Simulation summary

Calculations on CaNi4Ga2 (space group P4_2/mnm, #136) with r2SCAN yield a Ca 3d PDOS at EF (states/eV/Ca atom) of 0.23, a Ni 3d PDOS at EF (states/eV/Ni atom) of 0.68, a Ga 4s PDOS at EF (states/eV/Ga atom) of 0.081 and a Ga 4p PDOS at EF (states/eV/Ga atom) of 0.32.

With r2SCAN, we obtain for V12Pt3Si (space group Pmmm, #47) an ε2^inter(3 eV) of 17 and an ε2^inter(5 eV) of 9.6.

With r²SCAN+rVV10, we obtain for C20H24N2O6 (space group P-1, #2) a NN H–O separation of 1.03 Å, a NN C–H separation of 1.08 Å, a NN C–O separation of 1.22 Å, a NN C–N separation of 1.33 Å and a first-neighbor distance r(C–C) of 1.39 Å.

Calculations on YCu2ScO4 (space group P-3m1, #164) with HSE06 yield a theoretical bandgap energy of 3.74 eV.

With r²SCAN+rVV10 shifted to the HSE06 gap, we obtain for C10H9F2N3O (space group P-1, #2) a n∞ of 1.72, an optical dielectric constant of 2.95, a RI at 589 nm of 1.76, a long-wavelength birefringence of 0.391, a birefringence (λ = 589 nm) of 0.447 and an Abbe coefficient of 24.

With r²SCAN+U, we obtain for Tl4NpO5 (space group I4/m, #87) a ΔHf of -1.70 eV/atom.

With r²SCAN+rVV10, we obtain for SiAsSe (space group Pnna) an electron m* (∥ a) of 0.59 m_e, an electron effective mass along [010] of 1.3 m_e and a c-axis electron effective mass of 2.4 m_e.

Calculations on CsAgSb2Cl8 (space group P-1, #2) with r²SCAN+rVV10 yield a theoretical minimum direct energy gap of 2.22 eV and a theoretical band gap with SOC of 2.16 eV.

Calculations on Mg2Rh5GaP2 (space group P4/mbm, #127) with r2SCAN yield a NN Rh–P separation of 2.30 Å, a NN Mg–P separation of 2.61 Å and a NN Rh–Ga separation of 2.65 Å.

Calculations on La2RuAgC (space group P4/mmm, #123) with r2SCAN yield a principal component of the electric field gradient at the lanthanum site of -28.3 ×10²¹ V/m², a quadrupole asymmetry parameter for lanthanum of 0.32, a magnitude of e²qQ/h at the La site of 141 MHz, a position of the highest-frequency peak in the lanthanum NQR spectrum of 29.9 MHz, a principal component of the electric field gradient at the ruthenium site of -29.3 ×10²¹ V/m² and a quadrupole asymmetry parameter for ruthenium of 0.00.

With HSE06, we obtain for AcSiI (space group P-3m1) a theoretical bandgap energy of 0.00 eV.

Calculations on K2PbCu(NO2)6 (space group Fmmm, #69) with r2SCAN yield a theoretical bandgap energy of 0.38 eV.

Calculations on C40H24S2 (space group P-1) with HSE06 yield a theoretical bandgap energy of 1.26 eV. Experiment gives C40H24S2 (P-1) an optical gap of 1.81 eV (film, UV-vis absorption onset).

Calculations on YSc2In (space group P4/mmm, #123) with r2SCAN yield an ε2^inter(0.5 eV) of 53, an ε2^inter(0.75 eV) of 36, an ε2^inter(1 eV) of 31, an ε2^inter(1.25 eV) of 32, an ε2^inter(1.5 eV) of 26 and an ε2^inter(2 eV) of 13.

With r2SCAN, we obtain for GdFeCoSi2 (space group I-4m2, #119) a principal component of the electric field gradient at the cobalt site of -1.94 ×10²¹ V/m², a quadrupole asymmetry parameter for cobalt of 0.00, a magnitude of e²qQ/h at the Co site of 19.7 MHz, a position of the highest-frequency peak in the cobalt NQR spectrum of 4.22 MHz, a principal component of the electric field gradient at the silicon site of 2.88 ×10²¹ V/m² and a quadrupole asymmetry parameter for silicon of 0.31.

With r2SCAN, we obtain for NaAlMo2O8 (space group C2/c, #15) a bulk modulus B of 44 GPa.

With r2SCAN, we obtain for Y6RuS4 (space group Cmcm) a real part ε1 of the complex permittivity for 633 nm light of -1.4 and an absorptive part ε2 of the complex permittivity for 633 nm light of 9.0.

Calculations on Y3CuGa2 (space group Pnma, #62) with r2SCAN yield a NN Cu–Ga separation of 2.55 Å and a NN Y–Cu separation of 2.94 Å.

With r2SCAN, we obtain for Ce4Pa3UN8 (space group R-3m, #166) an intraband plasma frequency of 2.40 eV, a root mean square (RMS) electron velocity on the Fermi surface of 2.42 ×10⁵ m/s, a λ × ρ0 of 22.9 ×10⁻¹⁶ Ω m², a ħω_p,min of 2.34 eV, a largest principal plasma frequency of 2.51 eV and a product of resistivity and electron mean free path along the most favourable axis of 21.2 ×10⁻¹⁶ Ω m².

Calculations on SnNb2O6 (space group R3m, #160) with r2SCAN yield an energy offset between the first and second valence bands of 0.18 eV.

Calculations on YTaON2 (space group Pnma, #62) with r2SCAN yield a principal component of the electric field gradient at the oxygen site of 2.30 ×10²¹ V/m², a quadrupole asymmetry parameter for oxygen of 0.87, a magnitude of e²qQ/h at the O site of 1.42 MHz, a position of the highest-frequency peak in the oxygen NQR spectrum of 0.384 MHz, a principal component of the electric field gradient at the nitrogen site of 2.43 ×10²¹ V/m² and a quadrupole asymmetry parameter for nitrogen of 0.65.

Calculations on C8H4N2S2 (space group P21/c) with r²SCAN+rVV10 shifted to the HSE06 gap yield a RI at 589 nm (vibration direction 29° from a) of 1.66, a refractive index at 589 nm at 59° to the c axis of 2.30 and a refractive index nb at 589 nm of 2.38.

With r2SCAN, we obtain for Sc6GeS4 (space group Cmcm, #63) a scandium 3d occupation number per atom of 2.0, a centre of gravity of the occupied Sc 3d states with respect to the Fermi energy of -2.85 eV, a germanium 4s occupation number per atom of 1.4, a centre of gravity of the occupied Ge 4s states with respect to the Fermi energy of -8.74 eV, a germanium 4p occupation number per atom of 3.5 and a centre of gravity of the occupied Ge 4p states with respect to the Fermi energy of -2.43 eV.

With r2SCAN, we obtain for La2MgGe6 (space group C2/m, #12) a principal component of the electric field gradient at the lanthanum site of -3.69 ×10²¹ V/m², a quadrupole asymmetry parameter for lanthanum of 0.39, a magnitude of e²qQ/h at the La site of 18.4 MHz, a position of the highest-frequency peak in the lanthanum NQR spectrum of 3.88 MHz, a principal component of the electric field gradient at the magnesium site of 1.73 ×10²¹ V/m² and a quadrupole asymmetry parameter for magnesium of 0.48.